{"formula": "calcium rhodium arsenide (Ca₂Rh₃As)", "sg": "R3̄m, No. 166", "xc": "SevenNet-l3i5 (machine-learned potential)", "volume [Å³ per atom]": 18.2}
{"formula": "calcium molybdenum oxide (CaMo₂O₄)", "sg": "I4₁/amd, No. 141", "xc": "HSE06", "computed smallest direct gap [eV]": 2.326, "largest spin moment on one atom [μB]": 1.791}
{"formula": "AlLa₃Li₃Mg₂Y₃", "sg": "Imm2, No. 44", "xc": "r²SCAN", "computed band gap [eV]": 0.00}
{"formula": "CdZnS2", "sg": "P63mc", "xc": "Stillinger-Weber (force field)", "volume [Å³ per atom]": 22.2}
{"formula": "MoRu3Co2", "sg": "P-6m2", "xc": "HSE06", "remark": "doubtful", "volume [Å³ per atom]": 13.7}
{"formula": "intermetallic TaRu", "sg": "P4/nmm, No. 129", "xc": "HSE06", "volume [Å³ per atom]": 15.8, "experiment": "TaRu (P4/mmm): volume = 15.79 Å³/atom (diffraction)"}
{"formula": "ScAu2NiB", "sg": "P4/mmm", "xc": "HSE06", "energy of formation [eV per atom]": -0.17}
{"formula": "CsGaHSb", "sg": "P3m1, No. 156", "xc": "HSE06", "volume [Å³ per atom]": 28.6}